| formula | space group | system | method | V/N [Å³ per atom] | expt. |
|---|---|---|---|---|---|
| monoclinic BeCdSe2 | Cm, monoclinic | ε_biax = -0.75% in the (010) plane | mBEEF | 22.2 | - |
| orthorhombic AsGaIn3P3 | Amm2, orthorhombic | - | OFR2 | 24.7 | - |
| InGa3P3Sb | Pm | - | r²SCAN | 23.7 | - |
| orthorhombic I2O4Pb3Te | Amm2, orthorhombic | - | HSE06 | 22.7 | - |
| Zn2SiGeSe6 | R3 | - | rVV10 | 23.1 | - |
| CaFe2O4-type strontium indium oxide | - | uniaxial strain ∥ [001]: +2.4% | PBEsol | 13.3 | unstrained SrIn2O4 (Pnma): volume 13.10 Å³/atom (diffraction) |
| orthorhombic Ag3Hf2TiZr6 | Cmmm, orthorhombic | ε_biax = -1.5% in the (001) plane | SevenNet-l3i5 (machine-learned potential) | 21.0 | - |
| cubic AsCLa3 | Pm-3m, cubic | - | PBEsol | 25.5 | - |